DFT results

| formula | space group | system | functional | volume [Å^3/atom] | experiment |
|---|---|---|---|---|---|
| Fe₄MnV₅ | P4/mmm | - | MACE-MPA-0 (machine-learned potential) | 12 | - |
| Ir₃Mo | P6₃/mmc | uniaxial strain ∥ [11̄00]: +3% | r2SCAN | 15 | unstrained Ir3Mo (P63/mmc): volume = 14.29 Å³/atom (diffraction) |
| Au₂CuSc₃ | P3̄m1 | - | PBEsol | 18 | - |
| alpha′-digallium trisulfide | Cc | - | r2SCAN | 22 | volume = 21.34 Å³/atom (294 K, diffraction) |
| Ba₂CCl₂N₂ | C2/m | - | r2SCAN | 25 | - |
| Pb₄SrTe₅ | R3̄m | - | PBEsol | 34 | - |
| ClCsK₂O | P4/mbm | - | PBEsol | 29 | - |
| NaSbTe₂ | P1 | 58% unlike-species pairs, P1 ordering | HSE06 | 33 | - |